{"compound": "Fe₃ErN₄", "space_group": "P4/mmm", "method": "r2SCAN meta-GGA", "remark": "4f moments left out", "maximum on-site magnetic moment [μB]": 2.45, "saturation magnetic polarisation J_s [T]": 0.00, "abs((N_↑ − N_↓)/(N_↑ + N_↓)) at E_F [%]": 0.00, "energy gain of the FM state over the most stable alternative spin configuration [meV per magnetic atom]": -134}
{"compound": "SnGa₂Fe", "space_group": "C2/m", "method": "r2SCAN meta-GGA", "maximum on-site magnetic moment [μB]": 2.79, "saturation magnetic polarisation J_s [T]": 0.36, "abs((N_↑ − N_↓)/(N_↑ + N_↓)) at E_F [%]": 9}
{"compound": "MnGa2Si3", "space_group": "C2/m", "method": "r2SCAN meta-GGA", "maximum on-site magnetic moment [μB]": 2.68, "saturation magnetic polarisation J_s [T]": 0.00, "abs((N_↑ − N_↓)/(N_↑ + N_↓)) at E_F [%]": 0.00, "energy gain of the FM state over the most stable alternative spin configuration [meV per magnetic atom]": -23}
{"compound": "FeO", "space_group": "P2", "method": "r2SCAN+U", "maximum on-site magnetic moment [μB]": 3.40, "saturation magnetic polarisation J_s [T]": 0.00, "energy gain of the FM state over the most stable alternative spin configuration [meV per magnetic atom]": -45, "observed": "FeO (Fm-3m): ordered moment = 4.03 μB (for Fe, for the composition Fe₀.₉₉O, at 8 K, by neutron diffraction, on a powder)"}
{"compound": "ZnFe₂Mn", "space_group": "P4/mmm", "method": "r2SCAN meta-GGA", "maximum on-site magnetic moment [μB]": 3.48, "saturation magnetic polarisation J_s [T]": 2.01, "abs((N_↑ − N_↓)/(N_↑ + N_↓)) at E_F [%]": 70, "energy gain of the FM state over the most stable alternative spin configuration [meV per magnetic atom]": 24}
{"compound": "Ti₄Si", "space_group": "Fmmm", "method": "r2SCAN meta-GGA", "maximum on-site magnetic moment [μB]": 1.01, "saturation magnetic polarisation J_s [T]": 0.02, "abs((N_↑ − N_↓)/(N_↑ + N_↓)) at E_F [%]": 1}
{"compound": "MnBr₂", "space_group": "P3̄m1", "method": "r2SCAN+U+rVV10", "maximum on-site magnetic moment [μB]": 4.57, "saturation magnetic polarisation J_s [T]": 0.00, "energy gain of the FM state over the most stable alternative spin configuration [meV per magnetic atom]": -1, "observed": "ordered moment = 5 μB (CdI2 type, for Mn)"}
{"compound": "V2MoO5", "space_group": "C2/c", "method": "r2SCAN+U", "maximum on-site magnetic moment [μB]": 1.43, "saturation magnetic polarisation J_s [T]": 0.00, "energy gain of the FM state over the most stable alternative spin configuration [meV per magnetic atom]": -2}
{"compound": "PdCoSr", "space_group": "P3̄m1", "method": "r2SCAN meta-GGA", "remark": "the magnetic order is undecided", "maximum on-site magnetic moment [μB]": 1.98, "saturation magnetic polarisation J_s [T]": 0.29, "abs((N_↑ − N_↓)/(N_↑ + N_↓)) at E_F [%]": 1, "energy gain of the FM state over the most stable alternative spin configuration [meV per magnetic atom]": 0.0}
{"compound": "V₂SnO₅", "space_group": "C2/c", "method": "r2SCAN+U+rVV10", "maximum on-site magnetic moment [μB]": 1.48, "saturation magnetic polarisation J_s [T]": 0.52, "energy gain of the FM state over the most stable alternative spin configuration [meV per magnetic atom]": 1}
{"compound": "AlCr₂LiSi₂", "space_group": "P4mm", "method": "r2SCAN meta-GGA", "maximum on-site magnetic moment [μB]": 2.46, "saturation magnetic polarisation J_s [T]": 0.00, "abs((N_↑ − N_↓)/(N_↑ + N_↓)) at E_F [%]": 0.00, "energy gain of the FM state over the most stable alternative spin configuration [meV per magnetic atom]": -140}
{"compound": "LaMoO4", "space_group": "P4/nmm", "method": "r2SCAN+U", "maximum on-site magnetic moment [μB]": 0.39, "saturation magnetic polarisation J_s [T]": 0.00, "energy gain of the FM state over the most stable alternative spin configuration [meV per magnetic atom]": -53}
{"compound": "Mn₂Cu₄CaO₈", "space_group": "I4/mmm", "method": "r2SCAN+U", "maximum on-site magnetic moment [μB]": 3.16, "saturation magnetic polarisation J_s [T]": 0.23, "energy gain of the FM state over the most stable alternative spin configuration [meV per magnetic atom]": -78}
{"compound": "Ti₃S₄F", "space_group": "C2/m", "method": "r2SCAN+rVV10", "maximum on-site magnetic moment [μB]": 0.20, "saturation magnetic polarisation J_s [T]": 0.05, "abs((N_↑ − N_↓)/(N_↑ + N_↓)) at E_F [%]": 49, "energy gain of the FM state over the most stable alternative spin configuration [meV per magnetic atom]": 7}
{"compound": "NiCuLa₂O₅", "space_group": "P2/c", "method": "r2SCAN+U", "maximum on-site magnetic moment [μB]": 1.56, "saturation magnetic polarisation J_s [T]": 0.00, "energy gain of the FM state over the most stable alternative spin configuration [meV per magnetic atom]": -127}
{"compound": "Mn₃Na₂SiO₆", "space_group": "P31m", "method": "r2SCAN+U", "maximum on-site magnetic moment [μB]": 4.02, "saturation magnetic polarisation J_s [T]": 0.00, "energy gain of the FM state over the most stable alternative spin configuration [meV per magnetic atom]": -77}